DFT results

With PBEsol, we obtain for Rh₂NiAl (P4/mmm) an a of 4.074 Å and a unit-cell edge length c of 3.027 Å. Calculations on ordered PbS₀.₅Se₀.₅ (P4/nmm) with HSE06 yield a heat of formation of -0.58 eV/atom. Calculations on a (110) surface slab of PdAl (about 10 Å thick) with PBEsol yield a mean density of states in a window of roughly ±0.2 eV centred on EF of 0.431 states/eV per atom. Calculations on In₂TeMoO₈ (010) (Cmmm) (10.4 Å film) with HSE06 (remark: doubtful: it includes the strain energy of another functional's geometry) yield a surface formation energy of 0.44 J m-2. With HISS, we obtain for ordered CdSe₀.₁₂₅Te₀.₈₇₅ (R3m) a calculated max. energy gap near EF of 1.646 eV and a calculated energy separation between the highest filled and lowest empty states of 1.646 eV. With r2SCAN, we obtain for the (100) surface of SrInP (P4/nmm) (8.6 Å film) a ⟨dNN⟩ of 2.630 Å, a film thickness measured between the outermost atomic centers of 6.416 Å and a closest atom–atom distance of 2.401 Å. Calculations on the (100) surface of YSc2N3 (P21/m) (11.3 Å film) with HSE06 yield an ionization potential of 3.40 eV. With HSE06, we obtain for Ti_Sc (next to 12 Al, 3 La and 1 Sc) in LaSc₃Al₈ (Cm) (1 in 9) a substitution energy of 0.97 eV. Calculations on a (110) surface slab of La₂AgCu (about 8 Å thick, with Au for the outermost Ag) with BLYP yield a calculated band gap Eg of 0.00 eV. Calculations on LaAu₂In₂ (I4/mmm) with MACE-MPA-0 (machine-learned potential) (remark: without LO-TO splitting) yield an ω_max(Γ) of 140 cm^-1. Calculations on Cᵢ⁰ in Ge₆C (R3m) (42-atom cell) with r2SCAN+rVV10 yield a mean density of states in a window of roughly ±0.4 eV centred on EF of 0.072 states/eV per atom. With LDA, we obtain for the (010) face of scandium(III) telluride (Sc₂Te₃) (C2/m) (18.2 Å film) an ionization potential of 4.87 eV. With r2SCAN, we obtain for KLiTa₂O₆ (R3) (remark: doubtful) a hole eff. mass (directional harmonic avg.) of 1.916 mₑ. Calculations on ordered AlP₀.₅As₀.₅ (100) (Pmn2₁) (9.8 Å film) with PET-OMAD-S (machine-learned potential) yield a surface formation energy of 0.81 J m-2. With vdW-DF-cx, we obtain for Sc₃Ru₂Ni (110) (P4/mmm) (9.0 Å film) a mean density of states in a window of roughly ±0.2 eV centred on EF of 0.792 states/eV per atom. Calculations on Ta₂WMn (110) (P4/mmm) (11.0 Å film) with PBEsol yield a mean density of states in a window of roughly ±0.2 eV centred on EF of 0.866 states/eV per atom. With r2SCAN, we obtain for Si_Ga in Ga₂Se₅ (I4/m) (1 in 8) an a of 7.483 Å, a unit-cell edge length c of 6.390 Å, an average nearest-neighbor distance at the 4-coordinate dopant site of 2.305 Å and a change in cell volume per atom of 0.843 %. Calculations on La₃Cu (100) (Pnma) (10.5 Å film) with PBEsol yield a calculated band gap Eg of 0.00 eV. With GAM, we obtain for Pt substituting for Rh (next to 6 Rh and 6 Sn) in Rh5Sn3 (Cmmm) (1 in 20) a mean density of states in a window of roughly ±0.4 eV centred on EF of 0.564 states/eV per atom. Calculations on Y₅ScAs₃Te₃ (Cm) with r2SCAN yield an average volume per atom of 26.4 Å³ per atom. With BLYP, we obtain for Ge_Ni (site 3 of 3) in Ba₆Ni₅O₁₅ (R32) (1 in 5) a total magnetic moment per cell of 2 μB and a highest spin moment of any atom of 1.492 μB. With LDA, we obtain for SrAsH (P21/m) an average electron effective mass of 0.40 mₑ. Calculations on V_O⁰ (site 1 of 5) in ordered Hf₀.₅Zr₀.₅O₂ (I4₁md) (24-atom cell, from the pure elements) with r2SCAN yield a formation energy of 6.31 eV. Calculations on W_Sn in strontium orthostannate (Sr₂SnO₄) (Cmce) (1 in 4) with r2SCAN yield a calculated max. energy gap near EF of 3.120 eV and a calculated energy separation between the highest filled and lowest empty states of 0.473 eV. As measured, undoped Sr2SnO4 (Cmce) has an optical gap of 4.6 eV (roughly, at an unstated temperature, by optical absorption).